Task: estimate the HSEsol result for YGaAl2N4 (Pm, no. 6) (on the lattice of InGaAl2N4).
Answer: calculated direct band gap 4.231 eV

Task: estimate the PET-OMat-S (machine-learned potential) result for NbV4MoC6 (P-6m2, no. 187).
Answer: B_0 309 GPa

Task: estimate the MACE-MPA-0 (machine-learned potential) result for NaVS2 (P-3m1, no. 164).
Answer: heat of formation -1.02 eV atom⁻¹

Task: estimate the PBE result for B2 TiZn (Pm-3m) (started as CsCl type).
Answer: B_0 113 GPa

Q: What does HSE06 give for In3Al2P4Sb (Cm, no. 8)?
A: The calculated direct band gap is 1.598 eV.

Task: estimate the MACE-MPA-0 (machine-learned potential) result for NbP (I4_1md, no. 109) (-3% biaxial strain in the (001) plane, other dimensions held) (remark: without LO-TO splitting).
Answer: top zone-centre optical mode 354 cm^-1
In the lab, unstrained NbP (I41md) shows a highest zone-centre phonon of 391 cm⁻¹ (single crystal, Raman at room temperature).

Task: estimate the r2SCAN result for cubic BaZrO3 (+2.25% uniaxial strain along [001], other dimensions held).
Answer: avg. NN distance r_NN 2.287 angstrom, shortest center-to-vertex distance in the Zr coordination polyhedron 2.103 angstrom and maximum first-shell bond length around zirconium 2.150 angstrom

Task: estimate the PBEsol result for In2TeS (Ima2, no. 46) (+1% uniaxial strain along [100]).
Answer: E_strained − E_unstrained 0.494 meV atom⁻¹ and σ (uniaxial, tension positive) 0.591 GPa

Q: What does optB86b-vdW give for P (Cmce)?
A: The volume per atom is 19.0 Å^3/atom.
In the lab, it shows a volume of 19.03 Å³/atom (293 K, diffraction).

Task: estimate the PET-OMat-S+D3(BJ) (machine-learned potential) result for InGaSb2 (P3m1, no. 156).
Answer: G_Hill 19.81 GPa, Hill-averaged Young's modulus 51.67 GPa, C11 71.21 GPa, C12 33.52 GPa, C13 24.62 GPa and C33 88.31 GPa

Task: estimate the PBEsol result for Al2NP (P3m1, no. 156).
Answer: wavenumber of the lowest-lying optical phonon at the Brillouin zone centre (negative if imaginary) 145.3 cm^-1

Task: estimate the LDA result for TiNbN2 (P-6m2, no. 187).
Answer: DOS near E_F (about ±0.2 eV) 0.456 states/eV per atom and avg. Fermi velocity v_F 3.737 10⁵ m/s

Q: What does PBE0@PBE give for In2GaAlO6 (R3, no. 146)?
A: The calculated band gap E_g is 4.11 eV.

Q: What does PBEsol give for Bi2FeAlO6 (R3, no. 146) (+3% biaxial strain in the (0001) plane) (remark: not the ground state)?
A: The maximum local spin moment is 3.941 Bohr magnetons and the mean in-plane stress σ_∥ (positive = tensile) is 9.447 GPa.

Q: What does PBEsol give for LaSb2 (Cmce, no. 64) (+2.4% biaxial strain in the (001) plane, other dimensions held)?
A: The mean in-plane stress σ_∥ (positive = tensile) is 3.369 GPa.

Task: estimate the LAK result for cubic SrHfO3 (Pm-3m, no. 221) (remark: doubtful).
Answer: m_h* (harmonic average over directions) 1.255 m₀

Task: estimate the SevenNet-0 (machine-learned potential) result for TaNbC2 (P-6m2, no. 187).
Answer: B_0 239 GPa

Task: estimate the PBEsol result for CoPdZnIn (F-43m, no. 216) (at 4 GPa).
Answer: avg. Fermi velocity v_F 3.482 10⁵ m/s, spin polarisation of the electronic states near the Fermi level -50.86 % and maximum local spin moment 0.982 Bohr magnetons

Task: estimate the PBEsol result for PtCu4 (Immm, no. 71).
Answer: wavenumber of the lowest-lying optical phonon at the Brillouin zone centre (negative if imaginary) 86.87 cm^-1

Task: estimate the PBEsol result for InGa2Al3N6 (Cm) (+3% uniaxial strain along [100], other dimensions held).
Answer: avg. NN distance r_NN 1.937 angstrom, shortest center-to-vertex distance in the Ga coordination polyhedron 1.969 angstrom and maximum first-shell bond length around gallium 2.002 angstrom

Q: What does PBE give for Pb6SSe5 (C2/m) (at 1 GPa)?
A: The maximum first-shell bond length around sulfur is 3.018 angstrom and the volumetric change is -1.985 %.

Task: estimate the SevenNet-0 (machine-learned potential) result for Al2PBr (P4/mmm, no. 123).
Answer: heat of formation 0.11 eV atom⁻¹

Task: estimate the MACE-MPA-0 (machine-learned potential) result for Mg5Cd2O7 (R-3m, no. 166).
Answer: heat of formation -2.31 eV atom⁻¹

Task: estimate the r2SCAN result for MgSn5O6 (P4mm).
Answer: calculated direct band gap 1.744 eV

Q: What does PBE give for a sheet of GeCrTe3 (+1.2% biaxial strain in its plane)?
A: The conduction-band effective mass is 0.63 m₀.

Task: estimate the PBEsol result for HfSiC2 (P3m1, no. 156).
Answer: m_h* (harmonic average over directions) 0.763 m₀, G_Hill 38.32 GPa, Hill-averaged Young's modulus 107.1 GPa, C11 296.1 GPa and C12 101.0 GPa

Q: What does MACE-MPA-0+D3(BJ) (machine-learned potential) give for VBrCl (Cm, no. 8) (-0.5% uniaxial strain along [100]) (remark: doubtful)?
A: The E_strained − E_unstrained is 0.117 meV atom⁻¹ and the σ (uniaxial, tension positive) is -0.320 GPa.

Q: What does HSE06@PBE give for In2PAs (P-4m2, no. 115)?
A: The calculated direct band gap is 0.769 eV.

Q: What does CHGNet 0.3.0 (machine-learned potential) give for wurtzite AlP (P6_3mc, no. 186)?
A: The G_Hill is 8.51 GPa, the Hill-averaged Young's modulus is 24.69 GPa, the C11 is 96.17 GPa, the C12 is 83.77 GPa, the C13 is 70.46 GPa and the C33 is 99.18 GPa.

Q: What does SevenNet-l3i5 (machine-learned potential) give for InGaN2 (P3m1) (+1% biaxial strain in the (0001) plane)?
A: The wavenumber of the lowest-lying optical phonon at the Brillouin zone centre (negative if imaginary) is 109.9 cm^-1.

Task: estimate the PBE+D3(BJ) result for WMo3Te8 (Pm, no. 6) (-2% biaxial strain in the (001) plane).
Answer: a-axis lattice constant 6.184 angstrom, unit cell dimension b 3.399 angstrom, c-axis lattice parameter 13.69 angstrom, crystal density 8.631 g/cm3, avg. NN distance r_NN 2.721 angstrom and shortest center-to-vertex distance in the W coordination polyhedron 2.699 angstrom

Task: estimate the LDA result for Cu4InGa3O8 (P-3m1, no. 164).
Answer: heat of formation -1.43 eV atom⁻¹